Simulation summary

BaPdSeS (P21/m) / r2SCAN / average nearest-neighbor distance around S (CN = 2) 2.368 Å / average nearest-neighbor distance around Se (CN = 2) 2.495 Å
(010)-oriented Sc4NS surface (C2/m, no. 12), d_slab = 5.0 Å / HSE06 (remark: doubtful: it includes the strain energy of another functional's geometry) / specific surface energy 1.5 J/m2
La2PoH4 (R-3m, no. 166), iodine substituting for polonium (I_Po), sublattice concentration 1/4 / r2SCAN / lattice parameter a 4.128 Å / c-axis length 24.58 Å / average of the 14 shortest interatomic distances from the doping site 3.419 Å / per-atom volume change ΔV/V0 0.077 %
Zn2HgTe3 (Cm, no. 8), chlorine substituting for tellurium (Cl_Te) (site 1 of 6), sublattice concentration 1/18 / SCAN+rVV10 (remark: doubtful: it includes the strain energy of another functional's geometry) / energy of substitution -0.1 eV
β-RbCrCl3 (C2/m), (100) surface, 6.0 Å film / PBEsol (remark: not the ground state) / E_vac − E_VBM 3.2 eV
CdPb2O2I2 (C2/m, no. 12), ultrathin sheet, 1L / MACE-MPA-0 (machine-learned potential) (remark: doubtful: it includes the strain energy of another functional's geometry) / formation energy -1.1 eV/atom
CsPb2F5 (I4/mmm), (100) surface, 4.7 Å film / HSE06 (remark: doubtful: the cells may differ in a second way, such as a distortion that only some of them made, so their differences needn't come from the stated change) / electron affinity χ 0.8 eV
RuZn4O6 (R-3c, no. 167) / r2SCAN / formation energy -1.2 eV/atom
Pt3VTe8 (P-3m1, no. 164), neutral tellurium vacancy defect (Va_Te) (site 1 of 4), supercell of 36 atoms / HSE06+D3(BJ) / net spin magnetisation per cell 6.694 μ_B / largest single-site spin moment (m_max) 2.433 μ_B
(001)-oriented barium sulphate surface (Pnma, no. 62), d_slab = 10.7 Å / vdW-DF3-opt2 / electron affinity χ 1.9 eV
Bi2GaIn6, (001) slab, ~8 Å thick, indexed on the ordered crystal's axes / r2SCAN / electronic density of states near the Fermi level (within about 0.2 eV) 0.431 states/eV per atom
PdFeP (P4/nmm, no. 129), arsenic substituting for phosphorus (As_P), sublattice concentration 1/8 / HSE06 / near-EF spin polarization -5.72 % / net spin magnetisation per cell 14.96 μ_B / largest single-site spin moment (m_max) 2.582 μ_B
cadmium carbodiimide (R-3m, no. 166), zinc substituting for cadmium (Zn_Cd), sublattice concentration 1/8 / r2SCAN / lattice parameter a 3.510 Å / c-axis length 14.47 Å / average of the 6 shortest interatomic distances from the doping site 2.223 Å / per-atom volume change ΔV/V0 -2.610 %
ZnWO4 (P2/c) / WC / calculated largest eigenvalue gap in the neighborhood of the Fermi level 2.870 eV / calculated gap between the highest occupied and lowest unoccupied levels 2.870 eV
InZr4MgC2 (P-6m2, no. 187), zinc substituting for indium (Zn_In), sublattice concentration 1/4 / LDA (remark: doubtful: it includes the strain energy of another functional's geometry) / energy of substitution 1.1 eV
ZnSc3Ca3S8 (R-3m, no. 166), nitrogen substituting for sulfur (N_S) (6-fold site), sublattice concentration 1/16 / r2SCAN (remark: doubtful) / energy of substitution 1.3 eV
Cr6HfP4 (P-6m2, no. 187) / r2SCAN+rVV10 / electronic density of states near the Fermi level (within about 0.4 eV) 0.950 states/eV per atom
(001)-oriented Hf2Sc3N4 surface (C2/m, no. 12), d_slab = 13.4 Å / HISS / vacuum work function 3.8 eV
MoY3C3 (Cmcm, no. 63), lanthanum substituting for yttrium (La_Y) (site 1 of 2), x_La = 16.7% / optB86b-vdW / electronic density of states near the Fermi level (within about 0.4 eV) 0.399 states/eV per atom
V2Pd (P4/nmm) / HSE06 / electronic density of states near the Fermi level (within about 0.4 eV) 0.644 states/eV per atom
(110)-oriented ordered Hf0.25Zr0.75N surface (P4/mmm, no. 123), d_slab = 9.1 Å / r2SCAN / calculated band gap 0.0 eV
BaMgBiF (P4/nmm), (100) surface, 13.9 Å film / TM / calculated band gap 0.9 eV; vs experiment: bulk BaMgBiF (LaOAgS-type (1111) tetragonal, P4/nmm): band gap = 0.9 eV (powder, diffuse reflectance)
NiPt2Pd3Ge3 (Pm, no. 6), iridium substituting for platinum (Ir_Pt) (4-fold site), sublattice concentration 1/8 / AM05 / electronic density of states near the Fermi level (within about 0.4 eV) 0.312 states/eV per atom
Sr3BaSeTe3 (Amm2, no. 38) / PET-OMAD-S (machine-learned potential) / vt (polycrystal) 2.044 km s⁻¹ / ΘD (elastic) 205.0 K
Hf2ZrFe4Ge4 (C2/m), neutral Hf-on-Ge antisite (6-fold site), 33-atom cell, from the pure elements / r2SCAN (remark: doubtful: the cells may differ in a second way, such as a distortion that only some of them made, so their differences needn't come from the stated change) / defect formation enthalpy ΔHf 2.2 eV
(100)-oriented SnNiRhLaAs surface (P4/nmm, no. 129), d_slab = 8.6 Å / PBEsol / electronic density of states near the Fermi level (within about 0.2 eV) 0.756 states/eV per atom
In3MnBa (Pm-3m, no. 221) / HSE06 / calculated band gap 0.0 eV
(010)-oriented double perovskite OsFeCa2O6 surface, d_slab = 5.5 Å / HSE06 (remark: doubtful) / magnetic moment per atom 0.2 μB/atom
(100)-oriented Cu8P surface (I4/mmm, no. 139), d_slab = 15.1 Å / HSE06 / vacuum work function 4.2 eV
Rb2CaBr4 (C2/m), (001) surface, 8.1 Å film / r2SCAN / E_vac − E_VBM 5.7 eV
Sc8C3N (R-3m, no. 166), neutral hydrogen interstitial (H_i), supercell of 48 atoms / r2SCAN+D3(BJ)-ATM / electronic density of states near the Fermi level (within about 0.4 eV) 0.555 states/eV per atom
(010)-oriented ordered Cd0.6Zn0.4Te surface (Cm, no. 8), d_slab = 4.5 Å / PBEsol / electron affinity χ 3.3 eV